Calculated properties

La4N2S3 (C2/c), +3% uniaxial deformation along [010], cell otherwise fixed | r2SCAN (remark: without LO-TO splitting) | highest phonon wavenumber at q = 0 (without LO–TO splitting) 524 1/cm
BiAuOSe (P4/nmm) | HSE06+D3(BJ) | calculated band-gap energy 0.6 eV
CoZrGe2 (P4/nmm) | LDA | average DOS within approximately ±0.2 eV of the Fermi level 0.547 states/eV per atom
Li3SbS4 (P-43m), -0.5% biaxial strain in the (001) plane | PBEsol (remark: doubtful) | orientationally averaged electronic relative permittivity εr,∞ 4.741 | orientationally averaged refractive index in the long-wavelength limit 2.177
BiO2 (C2/c), +1% uniaxial strain along [001] | r2SCAN | longest O bond length in the first coordination shell 2.321 Å | avg. transverse strain εT -0.141 %
Cd3Pt (Pmmm) | HSE06 | calculated band-gap energy 0.0 eV
rock-salt yttrium mononitride, [001]–[110] shear strain: +3.6% | MACE-MPA-0 (machine-learned potential) | E_strained − E_unstrained 7.629 meV atom⁻¹ | tangential stress 4.564 GPa
V2TiZrN2 (Pm) | r2SCAN | cell volume per atom 12 A^3/atom
1T-vanadium(IV) selenide, [1-100]–[11-20] shear strain: +3% | rVV10 | average DOS within approximately ±0.2 eV of the Fermi level 0.545 states/eV per atom | average Fermi velocity 2.752 10⁵ m/s | degree of spin polarisation around EF 9.88 % | maximum atom-resolved spin moment 0.841 Bohr magnetons | E_strained − E_unstrained 2.506 meV atom⁻¹ | tangential stress 1.290 GPa
Sc2Ga2AlN5 (R3m) | r²SCAN+D3(BJ) | ε(0) 38
MoNa2Br6 (R-3), -4.5% uniaxial deformation along [11-20], cell otherwise fixed | LDA | magnetization M 0.2 μB/atom
cinnabar (mercuric sulfide), under biaxial strain of -0.8% in the (11-20) plane | r²SCAN+D3(BJ) | minimum optical phonon frequency ω_min at the Γ point (imaginary modes negative) 36.86 1/cm
HfSiO4 (P63mc) | PBEsol (remark: without LO-TO splitting) | highest phonon wavenumber at q = 0 (without LO–TO splitting) 1117 1/cm; vs measured: HfSiO4 (I41/amd): highest zone-centre phonon = 1022 cm⁻¹ (powder, Raman spectroscopy)
Bi2O2BrI (P4mm) | rev-vdW-DF2 | volumetric mass density 7.904 g/cm³ | mean NN distance 2.661 Å | a-axis length 3.978 Å | lattice constant c 8.720 Å | average distance from the Bi site to its 4 nearest neighbors 2.348 Å
HfHgF6 (Fm-3m) | PET-MAD-S 1.6 (machine-learned potential) | enthalpy of formation -3.1 eV per atom
Cu2TlNaTe2 (P-3m1) | PBEsol | me* 0.34 m₀